orthorhombic Co2PtPd2Ni3 (Pmm2) by EAM (force field) => shear modulus (Hill average) 57.84 GPa, Young's modulus (Hill average) 157.0 GPa, Poisson's ratio (Hill average) 0.357, longitudinal speed of sound in a polycrystal 4.709 km/s, transverse speed of sound in a polycrystal 2.221 km/s, elastic Debye temperature 321.3 K
monoclinic Mg2Sn2GeO8 (C2/m) by MACE-MPA-0 (machine-learned potential) => shear modulus (Hill average) 36.51 GPa, Young's modulus (Hill average) 96.88 GPa
cubic Cr2CoPb (Fm-3m) by SevenNet-l3i5 (machine-learned potential) => shear modulus (Hill average) 29.84 GPa, Young's modulus (Hill average) 82.82 GPa, elastic constant C11 142.0 GPa, elastic constant C12 113.7 GPa, elastic constant C44 48.81 GPa, Poisson's ratio (Hill average) 0.388
orthorhombic TlGaPAs (Pmm2) by MACE-MPA-0 (machine-learned potential) => shear modulus (Hill average) 20.83 GPa, Young's modulus (Hill average) 55.86 GPa, Poisson's ratio (Hill average) 0.341, longitudinal speed of sound in a polycrystal 3.744 km/s, transverse speed of sound in a polycrystal 1.841 km/s, elastic Debye temperature 208.6 K
orthorhombic ScTaPd2Ga2 (Pmc21) by MACE-MPA-0 (machine-learned potential) => shear modulus (Hill average) 43.94 GPa, Young's modulus (Hill average) 119.0 GPa, Poisson's ratio (Hill average) 0.354, longitudinal speed of sound in a polycrystal 4.503 km/s, transverse speed of sound in a polycrystal 2.139 km/s, elastic Debye temperature 280.5 K
cubic CaTiO3 (Pm-3m), on the lattice of SrTiO3 by PBE => shear modulus (Hill average) 92.65 GPa, Young's modulus (Hill average) 229.2 GPa, elastic constant C11 273.6 GPa, elastic constant C12 81.16 GPa, elastic constant C44 90.36 GPa; vs measured: unstrained CaTiO3 (Pnma): shear modulus 106 GPa (ultrasonic interferometry)
monoclinic Cd3ZnSe4 (Pc) by Stillinger-Weber (force field) => shear modulus (Hill average) 31.33 GPa, Young's modulus (Hill average) 79.47 GPa, highest zone-centre vibration of the computed cell 308.0 cm⁻¹, energy relative to the P21 order 0.927 meV/atom, Poisson's ratio (Hill average) 0.268, longitudinal speed of sound in a polycrystal 4.183 km/s
CaC2-type CaO2 by MACE-MPA-0 (machine-learned potential) (remark: doubtful: the cell is unstable against strain in DFT) => shear modulus (Hill average) 41.81 GPa, Young's modulus (Hill average) 105.0 GPa, elastic constant C11 224.1 GPa, elastic constant C12 74.77 GPa, elastic constant C13 53.69 GPa, elastic constant C33 47.73 GPa